GeO8Ti3 [Cm, #8]; HSEsol; calculated VBM–CBM gap 4.21 eV
GeMgN2 [P3m1, #156], at 8 GPa; DFT (PBE); calculated smallest direct gap 0.528 eV [expt.: GeMgN2 (Pna21): band gap 4.28 eV (film, optical transmittance)]